When Cu3O2Tl (No. 166) is calculated with PBEsol (remark: without LO-TO splitting), the highest phonon wavenumber at q = 0 (without LO–TO splitting) is 638 1/cm.
We ran PBEsol on Li6NBr3 (Fm-3m) (at 4 GPa) (remark: without LO-TO splitting) and found that its highest phonon wavenumber at q = 0 (without LO–TO splitting) is 722 1/cm.
We ran MACE-MPA-0+D3(BJ) (machine-learned potential) on Al2BaO6Ti (No. 155) (remark: without LO-TO splitting) and found that its highest phonon wavenumber at q = 0 (without LO–TO splitting) is 787 1/cm.
We ran PET-OMAD-S+D3(BJ) (machine-learned potential) on ordered In0.75Ga0.25Se (No. 156) (remark: without LO-TO splitting) and found that its highest phonon wavenumber at q = 0 (without LO–TO splitting) is 261 1/cm.
When BiPb (No. 166) is calculated with LDA (remark: without LO-TO splitting), the highest phonon wavenumber at q = 0 (without LO–TO splitting) is 78 1/cm.
When B2 AlSc is calculated with PET-OMAD-S (machine-learned potential) (remark: without LO-TO splitting), the highest phonon wavenumber at q = 0 (without LO–TO splitting) is 293 1/cm.
We ran PET-OMat-S (machine-learned potential) on TiCoCuNi (P4mm) (remark: without LO-TO splitting) and found that its highest phonon wavenumber at q = 0 (without LO–TO splitting) is 254 1/cm.
When Co2ZrSi2 (I4/mmm) (-2.25% uniaxial strain along [110], other dimensions held) is calculated with PBEsol (remark: without LO-TO splitting), the highest phonon wavenumber at q = 0 (without LO–TO splitting) is 529 1/cm.
We ran PBEsol on Cu3In4 (No. 139) (remark: without LO-TO splitting) and found that its highest phonon wavenumber at q = 0 (without LO–TO splitting) is 201 1/cm.
When InGa3Tl2P6 (P-4m2) is calculated with PET-OMAD-S (machine-learned potential) (remark: without LO-TO splitting), the highest phonon wavenumber at q = 0 (without LO–TO splitting) is 341 1/cm.
We ran PBEsol on δ-HfN (remark: without LO-TO splitting) and found that its highest phonon wavenumber at q = 0 (without LO–TO splitting) is 510 1/cm.
When C8Si7Zr (No. 160) is calculated with SevenNet-l3i5 (machine-learned potential) (remark: without LO-TO splitting), the highest phonon wavenumber at q = 0 (without LO–TO splitting) is 870 1/cm.
When a sheet of W2SeTe3 (+0.75% uniaxial strain in its plane, at right angles to a shortest lattice vector) is calculated with PBE (remark: without LO-TO splitting), the highest phonon wavenumber at q = 0 (without LO–TO splitting) is 259 1/cm.
When AgNaSn (No. 194) is calculated with SevenNet-0 (machine-learned potential) (remark: without LO-TO splitting), the highest phonon wavenumber at q = 0 (without LO–TO splitting) is 218 1/cm.
When B1 ClCs (ε_[110] = +2%, uniaxial) is calculated with PBEsol (remark: without LO-TO splitting), the highest phonon wavenumber at q = 0 (without LO–TO splitting) is 99 1/cm. Experiment gives ClCs (Pm-3m) a highest zone-centre phonon of 101 cm⁻¹ (film, far-infrared transmission).
When vacancy-ordered double perovskite Cl6Rb2Te is calculated with PET-OMat-S (machine-learned potential) (remark: without LO-TO splitting), the highest phonon wavenumber at q = 0 (without LO–TO splitting) is 279 1/cm. In experiments on it, the highest zone-centre phonon is 300 cm⁻¹ (powder, Raman).
When BN (No. 194) is calculated with rVV10 (remark: without LO-TO splitting), the highest phonon wavenumber at q = 0 (without LO–TO splitting) is 1330 1/cm. Measurements on BN (P63/mmc) find a highest zone-centre phonon of 1370 cm⁻¹ (hexagonal, Lorentz oscillator parameters from literature infrared data).
When ordered ZnS0.5Se0.5 (No. 156) (biaxially strained by +1.5% in the (0001) plane) is calculated with PBE (remark: without LO-TO splitting), the highest phonon wavenumber at q = 0 (without LO–TO splitting) is 281 1/cm.
We ran PBE on HfWSiPd (Pmmm) (at 2.5 GPa) (remark: without LO-TO splitting) and found that its highest phonon wavenumber at q = 0 (without LO–TO splitting) is 275 1/cm.
We ran PET-OMat-S (machine-learned potential) on TaMnNiAl (F-43m) (remark: without LO-TO splitting) and found that its highest phonon wavenumber at q = 0 (without LO–TO splitting) is 308 1/cm.
When CsCl-type AlNi is calculated with PET-OMat-S (machine-learned potential) (remark: without LO-TO splitting), the highest phonon wavenumber at q = 0 (without LO–TO splitting) is 293 1/cm.
We ran PBEsol on ordered Ga0.5Al0.5N (No. 160) (biaxially strained by +3% in the (11-20) plane) (remark: without LO-TO splitting) and found that its highest phonon wavenumber at q = 0 (without LO–TO splitting) is 654 1/cm.
When a two-dimensional (2D) nanosheet of ordered Hf0.5Zr0.5NI is calculated with LDA (remark: without LO-TO splitting), the highest phonon wavenumber at q = 0 (without LO–TO splitting) is 655 1/cm.
When Al7Mg (No. 166) is calculated with PET-MAD-S 1.6 (machine-learned potential) (remark: without LO-TO splitting), the highest phonon wavenumber at q = 0 (without LO–TO splitting) is 344 1/cm.